| Crystal | Symmetry | System | Theory | Remark | Calculated band gap [eV] | measured |
|---|---|---|---|---|---|---|
| As2 In4 N1 P1 | #115 | - | HSE06 | - | 0.00 | - |
| Au3 Cr1 | #221 | - | optB86b-vdW+SOC | - | 0.00 | - |
| RbAlBiH | P3m1 | - | LDA | - | 0.78 | - |
| Ag3 Cu5 | #10 | +3% isotropic strain within the (001) plane | HLE17 | - | 0.00 | - |
| Hf1 O6 Sn1 Zr1 | #156 | - | r2SCAN | - | 3.33 | - |
| BaNiF6 | R-3m | +3% biaxial strain in the (0001) plane | r2SCAN | - | 2.08 | - |
| Ti3SiO | Cmcm | - | MS-B86bl | - | 0.00 | - |
| RhAgP2O8 | C2/m | +3% biaxial strain in the (001) plane | PBEsol | - | 0.00 | - |
| Fe2S3 | R-3c | - | r2SCAN | - | 0.00 | - |
| O6 S1 Sb2 | #68 | - | r2SCAN | - | 2.00 | - |
| PbCdS2 | P3m1 | at 1 GPa | HSE06@PBE | - | 1.75 | - |
| Ag1 Hg1 K1 S2 | #12 | -1.5% isotropic strain within the (010) plane | evGW@r2SCAN | - | 1.21 | - |
| Bi2Se2Te | R3m | +1% biaxial strain in the (0001) plane | GW (G0W0@PBE) | - | 0.61 | unstrained Bi2Se2Te (alloy, R-3m): band gap = 0.25 eV (ARPES at 10-80 K) |
| Ba1 O8 Sc4 Sr1 | #1 | - | HSE06 | - | 5.20 | - |
| Ag2 Cl6 Hf1 | #148 | - | RS-DDH | - | 5.12 | - |
| Fe2 Sn2 Y1 | #139 | - | PBEsol | - | 0.00 | - |
| Al1 Co6 Mg5 | #71 | - | AM05 | - | 0.00 | - |
| Fe1 Ga3 La4 O12 | #2 | - | PBEsol | doubtful: two programs disagree under PBEsol | 0.36 | - |
| Hg2 Mg3 S4 Se1 | #160 | sheared by +1.5% between the [11-20] and [0001] axes | WC | - | 0.68 | - |
| Sb2PTe3 | Cm | on the lattice of As2PTe3 | HSE06+D3(BJ) | - | 0.00 | - |
| Al3 Co1 | #194 | uniaxially strained by +2.25% along [0001] | rMS-RPBEl | - | 0.00 | - |
| brownmillerite-type Sr2In2O5 | - | - | r2SCAN+rVV10 | - | 1.40 | - |
| Co4 Fe1 Si1 | #12 | same cell size and shape as FeCo4Ga | PBEsol+DMFT | - | 0.00 | - |
| PtNi | Pmmn | +1% uniaxial strain along [001] | PBEsol+DMFT | - | 0.00 | unstrained Pt0.5Ni0.5 (alloy, disordered fcc, Fm-3m): band gap = 0 eV (a metal, no gap) |